First-principles data

## Mg1 O6 V2 (space group C2/m, monoclinic), -0.8% (010) biaxial strain
HSE results
lattice constant a: 9.880 angstrom
lattice constant b: 3.508 angstrom
c-axis lattice parameter: 6.877 angstrom
crystal density: 3.130 g cm⁻³
mean nearest-neighbor separation: 1.720 angstrom
shortest V nearest-neighbour distance: 1.610 angstrom
experimental value: Mg1 O6 V2 (monoclinic brannerite-type, C2/m): a = 9.296, b = 3.5, c = 6.741 Å (powder XRD, on the paper's own axes)

## ordered Rb0.5Li0.5Br (space group Immm, orthorhombic), +1.5% [100] uniaxial strain
r²SCAN results
lattice constant a: 4.368 angstrom
lattice constant b: 7.512 angstrom
c-axis lattice parameter: 15.48 angstrom
crystal density: 3.297 g cm⁻³
mean nearest-neighbor separation: 2.762 angstrom
shortest Br nearest-neighbour distance: 2.502 angstrom

## S2 Te2 Ti1 W1 (space group P-6m2, hexagonal)
r²SCAN+rVV10 results
lattice constant a: 3.438 angstrom
c-axis lattice parameter: 13.08 angstrom
crystal density: 6.835 g cm⁻³
mean nearest-neighbor separation: 2.592 angstrom
shortest Te nearest-neighbour distance: 2.711 angstrom
maximum first-shell Te–neighbour separation r_max: 2.711 angstrom

## ordered Mg0.4Hg0.6S0.2Te0.8 (space group R3m, rhombohedral)
r²SCAN results
lattice constant a: 4.540 angstrom
c-axis lattice parameter: 55.20 angstrom
crystal density: 6.031 g cm⁻³
mean nearest-neighbor separation: 2.735 angstrom

## Cr1 H5 Rb2 (space group P4/mmm, tetragonal)
HSE results
remark: not the ground state
lattice constant a: 6.293 angstrom
c-axis lattice parameter: 3.675 angstrom
crystal density: 2.601 g cm⁻³
mean nearest-neighbor separation: 2.047 angstrom
average distance between Rb and its 10 nearest neighbours: 2.970 angstrom

## ZnAs (space group Pbca), -2.4% uniaxial strain along [010]
r²SCAN results
lattice constant a: 5.722 angstrom
lattice constant b: 7.067 angstrom
c-axis lattice parameter: 7.597 angstrom
crystal density: 6.067 g cm⁻³
mean nearest-neighbor separation: 2.434 angstrom
shortest As nearest-neighbour distance: 2.423 angstrom
experimental value: ZnAs (Pbca): a = 5.677, b = 7.28, c = 7.559 Å (X-ray diffraction, on the paper's own axes)

## Al2In2PAsSb2 (space group Fmm2)
r²SCAN results
lattice constant a: 8.517 angstrom
lattice constant b: 8.633 angstrom
c-axis lattice parameter: 12.18 angstrom
crystal density: 4.697 g cm⁻³
mean nearest-neighbor separation: 2.538 angstrom

## SiP (space group R3m), at 2 GPa
r²SCAN+D3(BJ) results
lattice constant a: 3.483 angstrom
c-axis lattice parameter: 21.98 angstrom
crystal density: 2.549 g cm⁻³
mean nearest-neighbor separation: 2.243 angstrom
shortest P nearest-neighbour distance: 2.242 angstrom
maximum first-shell P–neighbour separation r_max: 2.243 angstrom
experimental value: SiP (Cmc21) at ambient pressure: density = 2.4 g/cm³ (powder)

## ordered InSe0.75S0.25 (space group R3m, rhombohedral), pressure: 2 GPa
r²SCAN+D3(BJ) results
lattice constant a: 3.933 angstrom
c-axis lattice parameter: 48.45 angstrom
crystal density: 5.589 g cm⁻³
mean nearest-neighbor separation: 2.592 angstrom
shortest S nearest-neighbour distance: 2.529 angstrom
maximum first-shell S–neighbour separation r_max: 2.529 angstrom

## Sr2TeBr2 (space group C2/m)
r²SCAN+D3(BJ) results
lattice constant a: 8.030 angstrom
lattice constant b: 4.637 angstrom
c-axis lattice parameter: 10.28 angstrom
crystal density: 4.156 g cm⁻³
mean nearest-neighbor separation: 3.117 angstrom
average distance between Sr and its 6 nearest neighbours: 3.194 angstrom

## Ga1 I4 Na3 (space group I4/mmm, tetragonal)
r²SCAN results
lattice constant a: 6.499 angstrom
c-axis lattice parameter: 13.02 angstrom
crystal density: 3.903 g cm⁻³
mean nearest-neighbor separation: 3.232 angstrom
average distance between Na and its 6 nearest neighbours: 3.246 angstrom

## ordered PbSi1.5Ge0.5C2 (space group R3m, rhombohedral), pressure: 6 GPa
r²SCAN results
lattice constant a: 3.424 angstrom
c-axis lattice parameter: 43.57 angstrom
crystal density: 6.974 g cm⁻³
mean nearest-neighbor separation: 2.004 angstrom
average distance from the Pb site to its 4 nearest neighbors: 2.210 angstrom